Formula & Symmetry & System & Method & Remark & Volume [Å^3/atom] & measured \\
\hline
hcp gold & - & uniaxially strained by +0.5% along [11$\bar{2}$0] & EAM (force field) & - & 16.8 & unstrained Au (P63/mmc): volume 17.77 Å³/atom (diffraction) \\
lithium fluoroborate (LiBF$_{4}$) & #63 & - & GGA-PBEsol & - & 11.0 & LiBF4 (P3121): volume 12.67 Å³/atom (200 K, diffraction) \\
c-zirconium(IV) nitride & #220 & (110)-plane biaxial strain: +0.5% & r²SCAN & - & 11.2 & unstrained Zr3N4 (I-43d): volume 10.94 Å³/atom (diffraction) \\
Sc6Zn2HgAl3 & Cmmm & - & GGA-PBEsol & - & 18.9 & - \\
germanium ditelluride (GeTe$_{2}$) & #43 & - & r²SCAN & - & 38.2 & - \\
chalcopyrite ZnSiP2 & I-42d & - & GGA-PBEsol & - & 18.7 & - \\
TiPdNiAl & #216 & - & GGA-PBEsol & - & 13.6 & - \\
Ca$_{2}$PtO$_{4}$ & #55 & - & HSE & - & 12.5 & - \\
Cd$_{2}$AuZn$_{3}$ & #166 & - & MACE-MPA-0 (machine-learned potential) & - & 17.5 & - \\
stannite Cu2CdSnS4 & I-42m & at 6 GPa & LDA & - & 18.9 & - \\
Cu2HgSiSe4 & I-42m & - & GGA-PBEsol & - & 22.0 & - \\
Ca$_{2}$PdInN & #123 & - & GGA-PBEsol & - & 19.3 & - \\
Fe2CoPt3 & P2/m & - & LDA & - & 12.9 & - \\
ZrSnS$_{3}$Se & #156 & - & rVV10 & - & 24.3 & - \\
Ta$_{5}$Si & #10 & - & HSE12s & doubtful & 17.2 & - \\
ordered Mg$_{0.5}$Zn$_{0.5}$Se$_{0.5}$Te$_{0.5}$ & #160 & - & r²SCAN & - & 27.6 & - \\
NbW$_{4}$Mo & #38 & - & r²SCAN & - & 16.1 & - \\
MgRuGa & #47 & - & GGA-PBEsol & - & 17.9 & - \\
tetragonal perovskite potassium niobium oxide & - & - & rSCAN & - & 12.9 & volume 12.98 Å³/atom (diffraction) \\
chalcopyrite In$_{0.5}$Ga$_{0.5}$P & - & - & HSE & - & 22.9 & - \\
V$_{3}$W$_{5}$ & #229 & (110)-plane biaxial strain: -1.5% & HSE & - & 14.5 & - \\
thortveitite-type scandium pyrogermanate & - & - & rigid-ion Morse (force field) & - & 12.6 & - \\
Hf$_{2}$TaIrO$_{8}$ & #35 & - & PET-OMAD-S (machine-learned potential) & - & 11.8 & - \\
Sc3Si2 & P4/mbm & - & PET-OMat-S (machine-learned potential) & - & 19.3 & - \\